Task: estimate the MEAM (force field) result for Fe7Co (space group Immm) (-0.5% biaxial strain in the (001) plane).
Answer: volume 11.6 Å3/atom

Task: estimate the optB88-vdW result for La2LuAlO6 (space group C2/m) (-1.2% uniaxial strain along [010]).
Answer: electron band mass 0.87 mₑ

Q: What does PBE give for tetragonal HfO₂ (uniaxial [001] strain of +2%)?
A: The volume is 11.5 Å3/atom.
In experiments on unstrained HfO2 (P21/c), the volume is 11.53 Å³/atom (diffraction).

Task: estimate the PBEsol result for Li6AsO5Cl (space group F-43m) (+2.25% biaxial strain in the (001) plane, other dimensions held).
Answer: energy relative to the unstrained structure 3.893 meV per atom and mean in-plane stress σ∥ (positive = tensile) 2.807 GPa

Task: estimate the SevenNet-l3i5 (machine-learned potential) result for SiSn (space group #194).
Answer: isotropic shear modulus μ (Hill approximation) 12.42 GPa, Young's modulus (Voigt–Reuss–Hill average) 34.42 GPa, C11 51.15 GPa, C12 42.36 GPa, C13 50.56 GPa and C33 95.92 GPa

Task: estimate the TPSS result for ZrNF (space group #129) (remark: doubtful: it includes the strain energy of another functional's geometry).
Answer: energy per atom referenced to the F-43m atomic arrangement -126.8 meV per atom

Q: What does GLLB-SC give for orthorhombic CaBr₂ (+1% strain along the [010] axis, no transverse cell relaxation)?
A: The hole effective mass (harmonic mean over directions) is 1.001 mₑ.

Q: What does PBEsol give for Na₆AsPSe₈ (space group #81) ((001) biaxial strain, ε = -0.75%)?
A: The volume is 23.8 Å3/atom.

Q: What does PBE give for MnCd2ZnO4 (space group P3m1) (on the lattice of MgCd2ZnO4)?
A: The density of states within about 0.2 eV of the Fermi energy is 0.086 states/eV per atom, the spin polarisation of the electronic states near the Fermi level is 57.14 % and the largest single-site spin moment (m_max) is 4.609 μB.

Task: estimate the MACE-MPA-0 (machine-learned potential) result for Fe₃Co₂Ni₇ (space group #47).
Answer: lowest optical phonon frequency at Γ (imaginary shown as negative) 109.8 cm-1

Task: estimate the LDA result for Ag₂HfMoF₁₂ (space group #65) (at p = 1.5 GPa) (remark: doubtful: the gap is so narrow that the bands may be crossed or inverted).
Answer: theoretical minimum direct band gap 0.043 eV

Task: estimate the r²SCAN result for Ba₂TiMoS₆ (space group #164).
Answer: theoretical energy gap 0.00 eV

Task: estimate the PBE+U result for Sr2LuMn3O7 (space group Pmmm).
Answer: largest single-site spin moment (m_max) 4.250 μB

Q: What does r²SCAN give for MoRu₂Ir₂Al₄ (space group #156) (uniaxial [0001] strain of +3%)?
A: The theoretical energy gap is 0.00 eV.

Q: What does r²SCAN give for NbZr₂TiO₈ (space group #115)?
A: The largest single-site spin moment (m_max) is 0.427 μB.

Task: estimate the PET-OMat-S (machine-learned potential) result for Ge₃Sn (space group #187) (remark: without LO-TO splitting).
Answer: maximum zone-center phonon frequency (no LO-TO splitting) 257 cm-1

Task: estimate the r²SCAN result for Mn4Nb2O9 (space group P-3c1).
Answer: largest single-site spin moment (m_max) 4.490 μB
In experiments on Mn4Nb2O9 (P-3c1), the ordered moment is 5 μB (for Mn, approximate, neutron diffraction).

Task: estimate the LAK result for face-centered cubic Pt.
Answer: bulk modulus 208 GPa
Measurements on it find a bulk modulus of 277 GPa (fcc).

Q: What does PBEsol give for MnFe₂Co₂ (space group #44) (uniaxial [100] strain of -3%) (remark: doubtful)?
A: The unit cell dimension a is 2.361 angstrom, the b-axis length is 3.494 angstrom, the lattice constant c is 12.09 angstrom, the density ρ is 9.472 g/cc, the mean nearest-neighbor separation is 2.361 angstrom and the minimum first-shell coordination distance d_min of Co is 2.361 angstrom.

Q: What does PET-OMAD-S (machine-learned potential) give for TlLi₂CuS₂ (space group #187)?
A: The volume is 18.0 Å3/atom.

Task: estimate the PBEsol result for NaAlSi (space group #129) (+2.25% equibiaxial strain in (001), other strain components zero).
Answer: lowest optical phonon frequency at Γ (imaginary shown as negative) 103.9 cm-1

Task: estimate the PBE result for PtNiGe₂ (space group #26) ((001) biaxial strain, ε = +2.4%).
Answer: maximum first-shell bond length around germanium 2.997 angstrom and ε⊥ (normal to the (001) plane) -2.457 %

Task: estimate the WC result for TiCo2 (space group P63/mmc).
Answer: total magnetic moment per atom 0.20 μB per atom

Task: estimate the revPBE+D3(BJ) result for zinc-blende InAs (-3% equibiaxial strain in (001), other strain components zero).
Answer: energy relative to the unstrained structure 20.92 meV per atom and mean in-plane stress σ∥ (positive = tensile) -4.228 GPa

Task: estimate the PBEsol result for anatase-type SnO₂ (space group #141) (-4.5% equibiaxial strain in (100), other strain components zero) (remark: without LO-TO splitting).
Answer: maximum zone-center phonon frequency (no LO-TO splitting) 887 cm-1
In experiments on unstrained SnO2 (rutile (cassiterite), P42/mnm), the highest zone-centre phonon is 773 cm⁻¹ (Raman).

Q: What does LDA give for Sn₂FeNbO₆ (space group #123) (remark: doubtful: it includes the strain energy of another functional's geometry)?
A: The formation enthalpy is -1.93 eV atom⁻¹.

Task: estimate the PBEsol result for NaSn2As2 (space group R-3m).
Answer: unit cell dimension a 3.998 angstrom, lattice constant c 27.48 angstrom, density ρ 5.371 g/cc, mean nearest-neighbor separation 2.761 angstrom, minimum first-shell coordination distance d_min of Na 3.073 angstrom and maximum first-shell bond length around sodium 3.073 angstrom
Measurements on it find a = 4.004, c = 27.594 Å (trigonal layered, SnAs bilayers, hexagonal setting, powder XRD).

Q: What does PBE give for TeMoO6 (space group Cmmm)?
A: The density ρ is 4.412 g/cc, the mean nearest-neighbor separation is 1.908 angstrom, the unit cell dimension a is 7.374 angstrom, the b-axis length is 12.80 angstrom, the lattice constant c is 7.644 angstrom and the average distance from the Te site to its 6 nearest neighbors is 1.933 angstrom.

Task: estimate the r²SCAN result for WMo₂N₃ (space group #164).
Answer: unit cell dimension a 2.849 angstrom, lattice constant c 17.16 angstrom, density ρ 11.51 g/cc, mean nearest-neighbor separation 2.172 angstrom, minimum first-shell coordination distance d_min of W 2.169 angstrom and maximum first-shell bond length around tungsten 2.175 angstrom

Task: estimate the PBEsol result for CsCu₂Br₃ (space group #63) (uniaxial [010] strain of -0.5%).
Answer: hole effective mass (harmonic mean over directions) 1.582 mₑ, energy relative to the unstrained structure 0.034 meV per atom and applied uniaxial stress (σ > 0 for tension) -0.051 GPa

Task: estimate the mBJ result for orthorhombic MgSiN₂ ((001) biaxial strain, ε = -0.8%).
Answer: electron band mass 0.38 mₑ

Task: estimate the LDA result for MgF2 (space group P3121).
Answer: electron band mass 2.50 mₑ